DFT results

- rock-salt YSb (space group Fm-3m): DFT (r2SCAN) c$_{12}$ 19.72 GPa, c$_{44}$ 28.60 GPa, highest Γ-point phonon frequency of the simulation cell 167.8 1/cm
- CsBC (space group P$\bar{6}$m2): DFT (PBEsol) (remark: doubtful) c$_{12}$ 95.26 GPa, ν (Hill average) 0.199
- TaFeNiAl (space group F$\bar{4}$3m): DFT (PBEsol) c$_{12}$ 165.5 GPa, c$_{44}$ 109.3 GPa, largest local magnetic moment (spin contribution) 0.765 μB, ν (Hill average) 0.340, polycrystalline longitudinal sound velocity 5.154 km s⁻¹, transverse elastic wave velocity in the polycrystal 2.540 km s⁻¹
- MnRhTe (space group F$\bar{4}$3m): DFT (r2SCAN) c$_{12}$ 98.48 GPa, c$_{44}$ 33.95 GPa, largest local magnetic moment (spin contribution) 4.146 μB, ν (Hill average) 0.382, polycrystalline longitudinal sound velocity 4.316 km s⁻¹, transverse elastic wave velocity in the polycrystal 1.884 km s⁻¹
- CaMgAgEu (space group F-43m): DFT (PBEsol) (remark: not the ground state) c$_{12}$ 27.33 GPa, c$_{44}$ 23.20 GPa, largest local magnetic moment (spin contribution) 6.861 μB, ν (Hill average) 0.300, polycrystalline longitudinal sound velocity 3.253 km s⁻¹, transverse elastic wave velocity in the polycrystal 1.737 km s⁻¹
- MoNiCuAl (space group F-43m): DFT (PBEsol) c$_{12}$ 190.4 GPa, c$_{44}$ 94.44 GPa, largest local magnetic moment (spin contribution) 0.516 μB, ν (Hill average) 0.424
- ReMo$_2$Mn (space group F$\bar{4}$3m): DFT (PBEsol) (remark: not the ground state) c$_{12}$ 223.6 GPa, c$_{44}$ 117.0 GPa, largest local magnetic moment (spin contribution) 2.240 μB, ν (Hill average) 0.344, polycrystalline longitudinal sound velocity 5.564 km s⁻¹, transverse elastic wave velocity in the polycrystal 2.710 km s⁻¹
- FeAu$_3$ (space group I4/mmm): DFT (PBEsol) c$_{12}$ 154.1 GPa, c$_{13}$ 164.7 GPa, c$_{33}$ 196.1 GPa, c$_{44}$ 58.93 GPa, largest local magnetic moment (spin contribution) 3.120 μB, ν (Hill average) 0.412; vs measured: FeAu3 (alloy, Fm-3m): ordered moment 3 μB (for Fe, SQUID magnetometry)
- Ni$_3$Rh (space group Pm$\bar{3}$m): DFT (PBEsol) c$_{12}$ 191.6 GPa, c$_{44}$ 147.5 GPa, largest local magnetic moment (spin contribution) 0.676 μB, ν (Hill average) 0.304, polycrystalline longitudinal sound velocity 6.050 km s⁻¹, transverse elastic wave velocity in the polycrystal 3.210 km s⁻¹
- HfMnPt2 (space group I4/mmm): DFT (PBEsol) c$_{12}$ 156.2 GPa, c$_{13}$ 159.3 GPa, c$_{33}$ 354.3 GPa, c$_{44}$ 110.8 GPa, largest local magnetic moment (spin contribution) 3.389 μB, ν (Hill average) 0.308